First-principles data

Q: What does DFT (PBEsol) give for MgTaPd6 (P4/mmm)?
A: The volume is 14.9 Å³/atom.

Q: What does DFT (PBEsol) give for RhPd4Zn5 (P4/mmm) (+1% uniaxial strain along [001])?
A: The volume is 13.6 Å³/atom.

Task: estimate the PET-OMat-S (machine-learned potential) result for Pt3Al (#65).
Answer: volume 15.2 Å³/atom

Task: estimate the DFT (PBEsol) result for La2GaTe (#123).
Answer: volume 31.3 Å³/atom

Q: What does DFT (r2SCAN) give for K2CaBr4 (#139)?
A: The volume is 37.7 Å³/atom.

Q: What does DFT (r2SCAN) give for Ag4Cd2SnGeS8 (Pm) (at 3 GPa)?
A: The volume is 22.7 Å³/atom.

Q: What does SevenNet-l3i5 (machine-learned potential) give for CsBH2F2 (#115) (Pmm2 order with 0% unlike pairs)?
A: The volume is 18.8 Å³/atom.

Task: estimate the DFT-LDA result for 1T-SiTe2 (+1.2% uniaxial strain along [1-100]).
Answer: volume 26.2 Å³/atom

Task: estimate the rVV10 result for Sn2H2Cl4 (#14) (-1% biaxial strain in the (001) plane).
Answer: volume 24.3 Å³/atom

Task: estimate the DFT (PBEsol) result for Ir7Zn (#225).
Answer: volume 14.0 Å³/atom

Q: What does DFT (r2SCAN) give for GaBAs2 (#160)?
A: The volume is 18.1 Å³/atom.

Task: estimate the PET-OMat-S (machine-learned potential) result for AgCuAl4 (C2/m).
Answer: volume 15.9 Å³/atom

Q: What does DFT (PBEsol) give for Ba6Au3Sb2As (#12) (Immm order)?
A: The volume is 32.1 Å³/atom.

Task: estimate the DFT (PBEsol) result for Ag3VO4 (#44).
Answer: volume 15.5 Å³/atom
As measured, Ag3VO4 (C2/c) has a volume of 14.55 Å³/atom (153 K, diffraction).

Task: estimate the DFT (PBEsol) result for Hg4Zn4Se7Te (#156).
Answer: volume 26.2 Å³/atom

Q: What does DFT (r2SCAN) give for TaV2Si6 (C222)?
A: The volume is 13.2 Å³/atom.

Q: What does rev-vdW-DF2 give for Sc2Sb2Se3Te3 (#6) (at 4 GPa)?
A: The volume is 25.6 Å³/atom.

Task: estimate the DFT (PBEsol) result for Ba3In2As2P2 (#8) (+0.75% biaxial strain in the (001) plane).
Answer: volume 29.8 Å³/atom

Q: What does DFT (PBEsol) give for BeZn5Te6 (P3m1)?
A: The volume is 26.8 Å³/atom.

Q: What does DFT (PBEsol) give for Fe5Co2Pd (I-4m2) (+0.5% biaxial strain in the (001) plane)?
A: The volume is 11.7 Å³/atom.

Q: What does DFT (r2SCAN) give for In7Te (Fm-3m) (+1.5% uniaxial strain along [110]) (remark: doubtful: the k-mesh, or the interpolation on it, may be too coarse)?
A: The volume is 27.9 Å³/atom.

Q: What does DFT (r2SCAN) give for Sr8SnPbO12 (#148) (+1% uniaxial strain along [11-20])?
A: The volume is 15.9 Å³/atom.

Task: estimate the CHGNet 0.3.0 (machine-learned potential) result for LaAu2Li2 (#139) (remark: doubtful: it relaxed to a cell whose proportions differ from the given one's by over 8%).
Answer: volume 21.2 Å³/atom

Q: What does MACE-MPA-0 (machine-learned potential) give for Pm2O3 (P-3m1)?
A: The volume is 15.2 Å³/atom.

Q: What does DFT (r2SCAN) give for BeHg3S4 (#215) (at 1 GPa)?
A: The volume is 22.3 Å³/atom.

Q: What does DFT-LDA give for NaHSe (#12) (remark: doubtful: it relaxed to a cell whose proportions differ from the given one's by over 8%)?
A: The volume is 20.9 Å³/atom.

Task: estimate the PET-OMat-S (machine-learned potential) result for ordered In0.2Al0.8Sb (#44).
Answer: volume 31.4 Å³/atom

Q: What does MS-B86bl give for Sc2TiZnN (#123) (-3% uniaxial strain along [001])?
A: The volume is 15.8 Å³/atom.

Task: estimate the r²SCAN+rVV10 result for CuSn3O4 (#99) (+2% biaxial strain in the (001) plane).
Answer: volume 16.5 Å³/atom

Q: What does TM give for In4AlAsSb4 (#160) (-1.5% biaxial strain in the (0001) plane)?
A: The volume is 31.3 Å³/atom.

Task: estimate the r²SCAN+D3(BJ)-ATM result for TiPd5Si (#123).
Answer: volume 14.8 Å³/atom

Task: estimate the HISS result for Ni2Cu3 (#71) (+1% biaxial strain in the (100) plane).
Answer: volume 12.1 Å³/atom